Calculated properties

* Ni3RuSb3 (P21): r2SCAN+rVV10 formation energy from the elements -0.18 eV atom⁻¹
* MgInSiN3 (P21): r²SCAN formation energy from the elements -0.92 eV atom⁻¹
* SO2F2 (Fmm2): diffusion Monte Carlo on cohesion (with LDA's fixed nodes, against r2SCAN+rVV10) ΔE_coh (DMC − DFT) -0.13 eV atom⁻¹
* RhVS4 (P21/c): r2SCAN+rVV10 magnetic moment per atom 0.33 μB per atom
* Pa2ZnSi2 (P4/mbm): r²SCAN shear modulus 74 GPa, elastic modulus 183 GPa
* Mg3BeFe8O16 (P63mc): r²SCAN average volume per atom 10.3 Å³ per atom
* Co2Mn3O8 (Pmn21): r2SCAN+U average volume per atom 10.1 Å³ per atom; vs measured: volume 10.16 Å³/atom (diffraction)
* Ti3B (Pnma): r²SCAN average volume per atom 14.1 Å³ per atom
* Ti16CrAl15 (P4/mmm): r²SCAN mass per unit volume 3.93 g/cm³, energy relative to competing phases 11 meV atom⁻¹, cohesive energy Ec 4.55 eV atom⁻¹, D(EF) 0.60 per eV per atom
* Co2Rh3Be4 (I4/mmm): r²SCAN average volume per atom 10.3 Å³ per atom
* Al2CrS4 (Fd-3m): r²SCAN calculated band gap 0.00 eV
* Mn3PdF8 (P2), (001) surface: r2SCAN+U surface energy 0.66 J/m^2
* Zr2SiO6 (P2/c): r²SCAN formation energy from the elements -3.48 eV atom⁻¹
* Al2ZrO5 (Pmmn): r²SCAN magnetic moment per atom 0.00 μB per atom
* Co5AlSi2 (Immm), (010) facet: r²SCAN surface energy 2.04 J/m^2
* Co8Ni3 (C2/m): r²SCAN maximum on-site magnetic moment 2.01 Bohr magnetons, volume magnetization μ0M 1.66 T, magnitude of the spin polarization at the Fermi level 66 %, lowest energy among non-FM spin configurations, referenced to FM 68 meV per magnetic atom
* NaYbScS3 (C2/m), (131) facet: r²SCAN surface energy 0.54 J/m^2
* PtGeO4 (P-421m), no spin: r²SCAN calculated lowest direct bandgap 1.27 eV
* FePdSnGeS4 (P1): r2SCAN+rVV10 calculated lowest direct bandgap 0.31 eV
* PtAu2O5 (Cmmm): r²SCAN average volume per atom 13.9 Å³ per atom
* Sc2FeRu (Fm-3m): r²SCAN average volume per atom 16.6 Å³ per atom
* Cr6GaGe (Pm-3), (210) facet: r²SCAN surface energy 1.64 J/m^2
* Cu5BO3Se (P1): r2SCAN+rVV10 formation energy from the elements -0.85 eV atom⁻¹
* CuRh2O3 (P3m1): r2SCAN+U formation energy from the elements -0.62 eV atom⁻¹